Calculated properties

1. Nb₆AlSiC₄ (No. 187), B incorporated on the C sublattice (B_C) (site 2 of 2), 1/16 substitution: GGA-PBEsol density of states within about 0.4 eV of the Fermi level 0.362 states/eV per atom
2. HfZrSe₂S₂, sheet: PET-MAD-S 1.6+D3(BJ) (machine-learned potential) energy of mixing from HfZrS4 and HfZrSe4 as such sheets 3.494 meV/atom
3. TaNbAsP (No. 44): GGA-PBE density of states within about 0.2 eV of the Fermi level 0.152 states/eV per atom, mean Fermi velocity 3.473 10⁵ m/s
4. HfZrH₄ (hafnium zirconium hydride) (No. 12): GGA-PBE volume 8.9 Å³ per atom
5. HgGeNAs (No. 156): TPSS (remark: doubtful: it includes the strain energy of another functional's geometry) formation energy 0.45 eV per atom
6. PbSe (lead selenide), (110) film, ~13 Å thick, outermost Pb replaced by Sn: rev-vdW-DF2 theoretical band gap 0.73 eV
7. Heusler Ni₂MnSn(110) slab, 8.4-Å-thick slab: GGA-PBEsol surface energy 1.49 J/m²
8. Ca₃SiO (No. 74): GGA-PBEsol theoretical band gap 0.00 eV; vs observed: band gap = 0.87 eV (powder, diffuse reflectance)
9. CoAuGeSi (Pmn21), (100) surface, 7.1 Å film: GGA-PBEsol mean distance to the nearest neighbour 2.297 Å, distance between the film's outermost nuclei 6.166 Å, shortest distance between two atoms 2.192 Å
10. cubic Y₂O₃, Sc incorporated on the Y sublattice (Sc_Y) (site 2 of 2), 1/16 substitution: SevenNet-l3i5+D3(BJ) (machine-learned potential) substitution energy 0.18 eV
11. Al₂PAs(100) slab (No. 31), 5.9-Å-thick slab: HSEsol ionization energy 5.96 eV
12. Rb₂KF₃ (rubidium potassium fluoride) (No. 15): GGA-PBE (remark: doubtful) hole mass (harmonic mean over directions) 2.731 m_e